We ran PET-MAD-S 1.6 (machine-learned potential) on monoclinic ZrHfO$_4$ (P2$_1$/c) and found that its volume is 13 Å³/atom.

When Cu4Ag2GaSn (Amm2) (-1% biaxial strain in the (010) plane) is calculated with r²SCAN, the volume is 15 Å³/atom.

We ran PET-MAD-S 1.6 (machine-learned potential) on tetragonal ZnMgI$_4$ (I4$_1$/amd) and found that its volume is 34 Å³/atom.

We ran DFT-LDA on α-PbO and found that its volume is 19 Å³/atom. Experiment gives it a volume of 19.68 Å³/atom (77 K, diffraction).

When tetragonal NbZrHf$_2$O$_8$ (P$\bar{4}$m2) is calculated with MACE-MPA-0 (machine-learned potential), the volume is 11 Å³/atom.

We ran PET-MAD-S 1.6 (machine-learned potential) on rhombohedral GaInO$_3$ (R$\bar{3}$) and found that its volume is 11 Å³/atom. Experiment gives GaInO3 (P63/mmc) a volume of 11.42 Å³/atom (diffraction).

We ran PET-MAD-S 1.6 (machine-learned potential) on monoclinic MoWN$_2$ (C2/m) (uniaxial [010] strain of +1.6%) and found that its volume is 10 Å³/atom.

We ran PBE+D3(BJ) on hexagonal PbCaH$_4$ (P$\bar{6}$m2) and found that its volume is 11 Å³/atom.

When hexagonal Pt$_2$SrPbO$_6$ (P$\bar{6}$m2) is calculated with MACE-MPA-0 (machine-learned potential), the volume is 15 Å³/atom.

When hexagonal HfN (P6$_3$/mmc) (-1.5% biaxial strain parallel to (0001)) is calculated with GGA-PBEsol, the volume is 11 Å³/atom. Experimentally, unstrained HfN (Fm-3m) has a volume of 11.53 Å³/atom (diffraction).

We ran DFT-LDA on monoclinic TaSbO$_5$ (Pm) (P = 12 GPa) and found that its volume is 12 Å³/atom.

We ran PBE+D3(BJ) on monoclinic In$_2$SeS (Pm) (-1.2% biaxial strain parallel to (001)) and found that its volume is 27 Å³/atom.

We ran SevenNet-0 (machine-learned potential) on orthorhombic TiNbHfN$_3$ (Imm2) and found that its volume is 11 Å³/atom.

When monoclinic In$_2$GaSb$_2$Bi (Cm) is calculated with PET-MAD-S 1.6 (machine-learned potential), the volume is 34 Å³/atom.

We ran r²SCAN+D3(BJ) on trigonal ZrWS$_3$Se (P3m1) and found that its volume is 21 Å³/atom.

When Ag2CuSn (C2/m) (at 0.5 GPa) is calculated with GGA-PBEsol, the volume is 17 Å³/atom.